Computed values

r2SCAN meta-GGA run on GaRu₅ (space group Cmmm), same cell size and shape as Fe₅Ga (remark: without LO-TO splitting) finished: top optical phonon = 357 cm⁻¹
DFT-LDA run on Ba2Pd3Ga (space group Pmm2) finished: density of states within about 0.2 eV of the Fermi level = 0.482 states/eV per atom
r²SCAN+D3(BJ) run on AlAgMgCaS₄ (space group I4̄) finished: energy of formation = -1.46 eV per atom
DFT-LDA run on CsNa2SbO4 (space group I-42m) finished: mean electron mass = 0.42 electron masses
PBEsol+DMFT run on Nb4ZnAlC2 (space group P-6m2) finished: largest lasting moment of a d shell in the paramagnet = 0.092 μB, largest instantaneous moment of a d shell = 1.705 μB, mass enhancement of the quasiparticles = 1.081
DFT (PBEsol) run on ordered In₀.₂₅Ga₀.₇₅P₀.₂₅Sb₀.₅As₀.₂₅ (space group Pmm2), ε_[001] = -1%, uniaxial finished: energy relative to the unstrained cell = 0.531 meV/atom, uniaxial stress, positive in tension = -0.609 GPa
HSE06 hybrid DFT run on ordered ScTa₀.₅Nb₀.₅O₄ (space group P2) finished: elastic Debye temperature = 537.3 K
rVV10 run on GeSb₂S₂Te₂ (space group R3m), [112̄0], [0001] shear strain component = +3.6% finished: lowest optical phonon at the zone centre (negative if imaginary) = 22.11 cm⁻¹
DFT (PBEsol) run on Cr₅Mo₃ (space group P4/mmm) finished: energy of formation = 0.08 eV per atom
AM05 run on Bi₃Ba₆IBr₂ (space group C2/m), same cell size and shape as Sr₆Bi₃IBr₂ finished: calculated smallest direct gap = 0.607 eV
r2SCAN meta-GGA run on CdPb₃STe₃ (space group R3m) finished: hole mass (harmonic mean over directions) = 0.310 m_e
MACE-MPA-0 (machine-learned potential) run on PbHgO₃ (space group R3c) finished: volume = 14.8 Å³ per atom
OFR2 run on Al₆PAs₅ (space group C222), (001) in-plane biaxial strain of -0.75% finished: volume = 22.1 Å³ per atom
r2SCAN meta-GGA run on LiVCoAl (space group F-43m), -2.4% biaxial strain in the (001) plane finished: energy relative to the unstrained cell = 12.63 meV/atom, mean in-plane stress, positive in tension = -7.358 GPa
DFT (PBEsol) run on NiLaAs (space group I4₁md) finished: volume = 19.9 Å³ per atom
r2SCAN meta-GGA run on BiCa₄Te₂Br (space group I4/mmm) finished: lattice constant a = 6.339 Å, lattice constant c = 12.86 Å, density = 4.526 g/cm³, mean distance to the nearest neighbour = 3.143 Å, mean distance from Te to its 6 nearest neighbours = 3.186 Å
DFT (PBEsol) run on K2MgZnSTe2 (space group Cm) finished: mean electron mass = 0.22 electron masses
HSE06 hybrid DFT run on K₄H₃F (space group I4/mmm), under 1.5 GPa finished: calculated band gap = 4.81 eV
HSE06+BSE run on BN (boron nitride) (space group P6̄m2) finished: binding energy of the lowest direct exciton = 0.683 eV, energy of the lowest bright exciton = 5.133 eV, refractive index at 589 nm with excitons = 2.177 [measured: BN (hexagonal, P63/mmc): exciton binding energy 130 meV; BN (phase not stated): refractive index 2.117 (at 589 nm, cation coordination 4, mean if anisotropic)]
DFT (PBEsol) run on Ru₂ZrSi (space group Fm3̄m) finished: calculated band gap = 0.26 eV
r2SCAN meta-GGA run on ordered AlP₀.₅As₀.₅ (space group P3m1), ε_[0001] = +1.5%, uniaxial finished: calculated smallest direct gap = 2.560 eV
RS-DDH run on γ-calcium orthosilicate finished: calculated band gap = 7.58 eV
r²SCAN+SOC run on Ta₈Si₃C (space group P3̄m1) finished: density of states within about 0.4 eV of the Fermi level = 0.399 states/eV per atom, energy of mixing from Ta2C and Ta2Si in the P-3m1 structure = 136.5 meV/atom
PET-OMat-S (machine-learned potential) run on Zn2Mg2SeTe3 (space group R3m) finished: energy of formation = -0.75 eV per atom
DFT (PBEsol) run on SnZnTi₂ (space group I4̄m2) finished: lowest optical phonon at the zone centre (negative if imaginary) = 112.1 cm⁻¹
vdW-DF3-opt2 run on Zr4RhIn (space group P4/mmm) finished: calculated band gap = 0.00 eV
MACE-MPA-0 (machine-learned potential) run on AlNaSe₂ (space group R3̄m) (remark: without LO-TO splitting) finished: top optical phonon = 329 cm⁻¹
PBEsol+SOC run on Ga₂FeTe₄ (space group P4̄2m) (remark: not the ground state) finished: density of states within about 0.2 eV of the Fermi level = 0.445 states/eV per atom, largest spin moment on one atom = 3.123 μB, largest orbital moment on one atom, in size = 0.144 μB
DFT (PBEsol) run on Ba2CaC3N6 (space group C2/m) finished: hole mass (harmonic mean over directions) = 1.014 m_e, highest zone-centre vibration of the computed cell = 2032 cm⁻¹, energy of mixing from CaCN2 and BaCN2 in the R-3m structure = 9.319 meV/atom
SCAN run on NbTi2CN2 (space group Amm2) finished: density of states within about 0.2 eV of the Fermi level = 0.641 states/eV per atom
HSE06+D3 run on S (space group Cmcm) finished: volume = 25.8 Å³ per atom [measured: S (Fddd): volume 26.15 Å³/atom (293 K, diffraction)]
r2SCAN meta-GGA run on D1a Ni₄W, ε_[100] = +2%, uniaxial finished: lattice constant c = 3.484 Å, density = 12.18 g/cm³, mean distance to the nearest neighbour = 2.490 Å, shortest distance from Ni to its first shell of neighbours = 2.487 Å, longest distance from Ni to its first shell of neighbours = 2.577 Å, mean transverse strain = -0.718 % [measured: unstrained Ni4W (β, D1a MoNi4-type, I4/m): a = 5.73, c = 3.533 Å]